DFT results

## rhombohedral K<sub>9</sub>Sb<sub>7</sub>Y<sub>4</sub> (R3m, rhombohedral)
r2SCAN results
V/N: 43.3 Å^3/atom

## Gd3S4 (I-43d)
r2SCAN results
V/N: 21.2 Å^3/atom

## CsZnInF6 (Imma)
PBE results
V/N: 18.2 Å^3/atom

## monoclinic MoO<sub>4</sub>Zn (P2/c, monoclinic)
r2SCAN+D4 results
V/N: 10.8 Å^3/atom
observed: MoO4Zn (P-1): volume 14.27 Å³/atom (diffraction)

## cubic F<sub>3</sub>Mo (Pm-3m, cubic)
PBE results
V/N: 17.2 Å^3/atom
observed: volume 14.81 Å³/atom (diffraction)

## 2H-AlAuO<sub>2</sub> (P6<sub>3</sub>/mmc, hexagonal)
r2SCAN+rVV10 results
V/N: 11.0 Å^3/atom

## monoclinic F<sub>6</sub>LuRb<sub>2</sub>Tl (P2<sub>1</sub>, monoclinic)
HSE06 results
V/N: 20.6 Å^3/atom

## orthorhombic CaPbPd (Pnma, orthorhombic)
r2SCAN results
V/N: 23.8 Å^3/atom
observed: CaPbPd (P-62m): volume 23.00 Å³/atom (diffraction)

## tetragonal F<sub>6</sub>KMo (P4<sub>2</sub>/mcm, tetragonal)
r2SCAN+U results
V/N: 16.5 Å^3/atom

## monoclinic Be<sub>2</sub>CsKO<sub>3</sub> (C2/m, monoclinic)
r2SCAN results
V/N: 18.0 Å^3/atom

## Na2CuMnF6 (P21/c)
r2SCAN+U results
V/N: 12.0 Å^3/atom

## trigonal C<sub>6</sub>Gd<sub>2</sub>P (P-3m1, trigonal)
r2SCAN results
V/N: 13.3 Å^3/atom

## monoclinic F<sub>11</sub>NaVZr<sub>2</sub> (C2/m, monoclinic)
r2SCAN+U results
V/N: 14.5 Å^3/atom

## UOsPN (P4/nmm)
r2SCAN results
V/N: 15.5 Å^3/atom

## hexagonal CsCuTe (P6<sub>3</sub>/mmc, hexagonal)
r2SCAN results
V/N: 33.7 Å^3/atom

## hexagonal As<sub>4</sub>Rh<sub>6</sub>Th (P-6m2, hexagonal)
PBEsol results
V/N: 15.6 Å^3/atom

## Ba1 N1 O3 Re1 (P4_1, No. 76)
HSE06 results
V/N: 19.4 Å^3/atom

## cubic PdZn (P2<sub>1</sub>3, cubic)
PBE results
V/N: 14.9 Å^3/atom
observed: PdZn (P4/mmm): volume 14.06 Å³/atom (diffraction)

## Gd3Pd4Au2In3 (I4/mmm)
r2SCAN results
V/N: 20.2 Å^3/atom

## Ca3PbN (Pm-3m)
PBE results
V/N: 24.0 Å^3/atom

## rhombohedral FeO<sub>3</sub>Rh (R3m, rhombohedral)
r2SCAN+U results
V/N: 10.7 Å^3/atom

## orthorhombic Al<sub>2</sub>C<sub>3</sub>N<sub>6</sub> (Cmmm, orthorhombic)
PBE results
V/N: 27.7 Å^3/atom

## monoclinic MnNiO<sub>5</sub>P (C2/c, monoclinic)
r2SCAN+U results
V/N: 10.9 Å^3/atom

## orthorhombic Np<sub>2</sub>Pt<sub>3</sub>Si<sub>4</sub> (Cmcm, orthorhombic)
r2SCAN results
V/N: 18.1 Å^3/atom

## rhombohedral CrMoNa<sub>2</sub>S<sub>4</sub> (R-3m, rhombohedral)
r2SCAN results
V/N: 18.3 Å^3/atom

## orthorhombic CsI<sub>3</sub>Sr (Cmcm, orthorhombic)
vdW-DF3-opt2 results
V/N: 45.8 Å^3/atom

## monoclinic Cs<sub>10</sub>Cu<sub>2</sub>Se<sub>5</sub>Te<sub>2</sub> (Cm, monoclinic)
PBE results
V/N: 51.8 Å^3/atom

## trigonal H<sub>4</sub>La<sub>2</sub>Te (P-3m1, trigonal)
r2SCANh results
V/N: 16.5 Å^3/atom

## LiCuO2 (C2/m)
r2SCANh results
V/N: 9.2 Å^3/atom

## cubic RhSbTe (P2<sub>1</sub>3, cubic)
r2SCAN results
V/N: 22.4 Å^3/atom

## trigonal AcFeH<sub>8</sub>Mg<sub>2</sub> (P-3m1, trigonal)
r2SCAN results
V/N: 9.6 Å^3/atom

## TiNi4Zn3 (Im-3m)
PBE results
V/N: 12.4 Å^3/atom